Q: What does HSE06@PBE give for beta-Si₃N₄ (-2.4% [0001] uniaxial strain, lateral dimensions fixed)?
A: The calculated smallest direct gap is 6.373 eV.
Measurements on unstrained Si3N4 (Fd-3m) find a band gap of 5.05 eV.

Task: estimate the rSCAN result for CaZrIrAl (F4̄3m).
Answer: formation energy -0.54 eV/atom

Q: What does r2SCAN-L give for MoFeIrPb (R3m) (on the lattice of MoFeIrGe)?
A: The net magnetic moment is 0.00 μB/atom.

Q: What does GGA-PBEsol give for Ir₂AgZn₅ (I4/mmm) (+0.5% [100] uniaxial strain)?
A: The volume is 13.8 Å³/atom.